Calculations on the (110) facet of Y₅Ru₄Ni intermetallic (P4/mmm) (film 7.1 angstroms in thickness) with OFR2 yield a workfunction of 3.78 eV.

Calculations on the (010) facet of double perovskite Ca₂FeOsO₆ (film 8.3 angstroms in thickness) with r²SCAN+rVV10 (remark: doubtful: the run may have ended in a false, metastable or unconverged electronic or spin state) yield a net spin moment of 0.78 μB per atom.

Calculations on CaPbCu2As2F2 (Imma) with r²SCAN+SOC (remark: doubtful: it includes the strain energy of another functional's geometry) yield a heat of formation of -1.40 eV per atom.

With PBEsol, we obtain for the (11-20) facet of indium gallium arsenide In₃GaAs₄ (P3m1) (film 6.3 angstroms in thickness) an ionization potential of 5.25 eV.

Calculations on a film, in (10-10) orientation, of AuPd₂InSn₂ intermetallic (~12 Å thick, indexed on the ordered crystal's axes, outermost Sn replaced by Pb) with PBEsol (remark: doubtful: the cells may differ in a second way, such as a distortion that only some of them made, so their differences needn't come from the stated change) yield an average distance from each atom to its closest neighbor of 2.742 angstrom, a thickness between the outermost atoms of 11.00 angstrom and a substituent–host nearest-neighbor distance in the film of 3.000 angstrom.

With HISS, we obtain for the (11-20) facet of rubidium thallium sulfide RbTlS (P3m1) (film 4.3 angstroms in thickness) a calculated E_gap of 2.72 eV.

Calculations on the (100) surface of CaPt2AlSi (P4/nmm) (12.4 Å film) with HSE12 yield an electronic density of states near the Fermi level (within about 0.2 eV) of 0.367 states/eV per atom.

With PBEsol+DMFT, we obtain for La₄MnOSe₆ (P6₃mc) a maximum PM-phase persistent d-shell moment of 4.771 μB and a largest unscreened (instantaneous) d-shell local moment of 4.796 μB.

With HSE06, we obtain for the (010) facet of NbW₂Mo intermetallic (Immm) (film 9.0 angstroms in thickness) (remark: doubtful: it includes the strain energy of another functional's geometry) a surface energy σ of 3.35 J/m2.

Calculations on La6NiSn2 (Fm-3m) with rev-vdW-DF2 yield an electronic density of states near the Fermi level (within about 0.4 eV) of 0.991 states/eV per atom.

Calculations on the (010) surface of In3BAs2Sb2 (Cm) (8.4 Å film) with HSE06 yield a calculated E_gap of 1.25 eV.

With HSE03, we obtain for MnBeSe2 (P-4m2) a calculated E_gap of 1.77 eV.

Calculations on Co₂Cu₅ intermetallic (R-3m) with MEAM (force field) yield a V/N of 11.6 A^3/atom.

With SevenNet-0 (machine-learned potential), we obtain for a neutral O interstitial in ScPtIn2 (C2/m) (32-atom cell, from the pure elements) (remark: doubtful: it relaxed to a cell whose proportions differ from the given one's by over 8%) a formation enthalpy of -2.16 eV.

Calculations on S substituting for Se in a sheet of TeSe2 (1 in 24) with SevenNet-0 (machine-learned potential) (remark: doubtful: the cells may differ in a second way, such as a distortion that only some of them made, so their differences needn't come from the stated change) yield a substitution energy of -0.33 eV.

With vdW-DF, we obtain for a Hg_Ga center (site 2 of 3) in Ca₂Ir₃ZnGa₄ intermetallic (P-4m2) (site fraction 1/16) (remark: doubtful: it includes the strain energy of another functional's geometry) a substitution energy of 0.93 eV.

With SevenNet-0 (machine-learned potential), we obtain for the (0001) facet of CrSi2-type TaGe₂ (film 11.2 angstroms in thickness) a surface energy σ of 1.11 J/m2.

With optB88-vdW, we obtain for Ca₃Sn intermetallic (P6₃/mmc) an electronic density of states near the Fermi level (within about 0.2 eV) of 0.319 states/eV per atom.

With PBEsol, we obtain for a film, in (110) orientation, of cesium technetium bromide Cs₂TcBr₆ (~11 Å thick, indexed on the ordered crystal's axes, outermost Br replaced by I) a workfunction of 5.24 eV.

With rev-vdW-DF2, we obtain for the tantalum tungsten molybdenum sulfide Ta₂WMo₂S₁₀ (Cm) (remark: doubtful: it includes the strain energy of another functional's geometry) a heat of formation of -1.13 eV per atom.

With r2SCAN, we obtain for the potassium manganese chloride KMnCl₃ (P4/mbm) (remark: not the ground state) a VRH shear modulus G of 18.56 GPa, a Young's modulus E in the Hill approximation of 47.76 GPa, a C11 of 55.16 GPa, a C12 of 22.61 GPa, a C13 of 28.58 GPa and a C33 of 70.01 GPa.

Calculations on the (001) surface of MnSe2O5 (C2/c) (5.1 Å film) with HSE06 yield a largest local spin magnetic moment μ_spin of 4.411 μB.

With PBEsol, we obtain for NbCo2 (Fd-3m) a lattice parameter a of 6.646 angstrom. As measured, it has a = 6.778 Å (293 K, X-ray powder diffraction with Si internal standard).

Calculations on the (10-10) facet of lithium tin sulfide LiSnS₂ (R-3m) (film 6.5 angstroms in thickness) with TASK yield a workfunction of 4.42 eV.